When LaEuAg2Cu2Ge4 (C222) is calculated with HSEsol, the calculated band gap is 0.00 eV. We ran rev-vdW-DF2 on W₂TiMoTe₈ (P3m1, trigonal) (+1.6% uniaxial strain along [1-100], other dimensions held) and found that its calculated band gap is 0.00 eV. When Ag₉Cu (P4/m, tetragonal) (+1.5% biaxial strain in the (100) plane) is calculated with AM05, the calculated band gap is 0.00 eV. We ran N12-SX on an atomically thin sheet of PbFI and found that its calculated band gap is 3.29 eV. We ran BEEF-vdW on CrCu₅ (Cm, monoclinic) and found that its calculated band gap is 0.00 eV. When Cd₄Sn₃Se₂Te₅ (R3m, rhombohedral) (on the lattice of Pb4Sn3Se2Te5) is calculated with GGA-PBEsol, the calculated band gap is 0.00 eV. When C₃H₆N₈ (P1̄, triclinic) (at 2 GPa) is calculated with DSH, the calculated band gap is 6.77 eV. We ran GGA-PBEsol on VCrRh10 (Imm2) and found that its calculated band gap is 0.00 eV. When GaAl3BN5 (Cm) is calculated with HSE06 hybrid DFT, the calculated band gap is 4.27 eV. We ran GGA-PBEsol on MnFeNi₂ (Pmmm, orthorhombic) (+3% uniaxial strain along [001], other dimensions held) (remark: not the ground state) and found that its calculated band gap is 0.00 eV. We ran r2SCAN meta-GGA on ordered Hf₀.₅Zr₀.₅Ti₂MoC₃ (Pm, monoclinic) and found that its calculated band gap is 0.00 eV. We ran LDA+SOC on Se (C2/m, monoclinic) and found that its calculated band gap is 0.00 eV. In the lab, Se (hexagonal, P3121) shows a band gap of 1.77 eV. When ZnAl5 (Cmmm) (on the lattice of ZnGa5) is calculated with PBEsol+D3(BJ), the calculated band gap is 0.00 eV. When ZrS₃ (P2₁/m, monoclinic) (+6.75% shear strain between [001] and [010]) is calculated with DD-RSH-CAM, the calculated band gap is 2.12 eV. In the lab, unstrained ZrS3 (ZrSe3 type, P21/m) shows an optical gap of 2.2 eV (optical absorption). We ran vdW-DF3-opt1 on BaBiCuTe₃ (Cmcm, orthorhombic) and found that its calculated band gap is 0.72 eV. When Au3AsS4 (Pmn21) is calculated with TPSS, the calculated band gap is 0.25 eV. We ran DFT-LDA on Na2SeO4 (Cmcm) and found that its calculated band gap is 3.24 eV. When Ru₂Co₃Si₁₀ (R3̄m, rhombohedral) (at 7.5 GPa) is calculated with LAK, the calculated band gap is 0.00 eV. We ran HSE06 hybrid DFT on Gd₂Ti₂O₇ (C2/m, monoclinic) and found that its calculated band gap is 5.51 eV. Experimentally, Gd2Ti2O7 (cubic pyrochlore, Fd-3m) has a band gap of 3.5 eV. We ran GGA-PBEsol on MgNi2Al (P4/mmm) and found that its calculated band gap is 0.00 eV. When Zr₅S₈ (R3̄m, rhombohedral) is calculated with GFN1-xTB (tight binding) (remark: doubtful: it relaxed to a cell whose proportions differ from the given one's by over 8%), the calculated band gap is 0.00 eV. We ran B1WC on AgHgInTe₃ (Cc, monoclinic) and found that its calculated band gap is 0.53 eV. We ran HISS on WRe2S2Se2Te2 (P3m1) and found that its calculated band gap is 0.00 eV. We ran rSCAN on HgB₂GeO₆ (R3̄, rhombohedral) (-2.25% biaxial strain in the (11-20) plane) and found that its calculated band gap is 2.83 eV. When ZrGe₂ (P6₂22, hexagonal) is calculated with MS-B86bl, the calculated band gap is 0.00 eV. Measurements on ZrGe2 (oC12 (ZrSi2), Cmcm) find a band gap of 0 eV (a metal, no gap). When MgTi₃Ru₄ (R3̄m, rhombohedral) (+2% biaxial strain in the (0001) plane, other dimensions held) is calculated with DFT-LDA, the calculated band gap is 0.00 eV. When Ba₂ZnO₂Cl₂ (C2/m, monoclinic) (on the lattice of Sr2ZnO2Cl2) is calculated with HSE06 hybrid DFT (remark: doubtful: two programs disagree under PBEsol), the calculated band gap is 5.75 eV. When SiO₂ (Cc, monoclinic) (+1.5% biaxial strain in the (001) plane, other dimensions held) is calculated with GGA-PBEsol, the calculated band gap is 5.56 eV. In experiments on SiO2 (P3221), the optical gap is 8.5 eV (the onset of absorption, not the exciton's peak, at 80 K, by optical absorption, on a single crystal). We ran r²SCAN+rVV10 on Ti₂SnS₃Se₃ (P3m1, trigonal) (-1.5% uniaxial strain along [1-100]) and found that its calculated band gap is 0.00 eV. When Pt₂CoNi₉ (P4/mmm, tetragonal) is calculated with r2SCAN meta-GGA, the calculated band gap is 0.00 eV. When LiCdBN2 (I-4m2) is calculated with r2SCAN meta-GGA, the calculated band gap is 1.64 eV. We ran PBEsol+DMFT on TiCo₄Ni (F4̄3m, cubic) and found that its calculated band gap is 0.00 eV.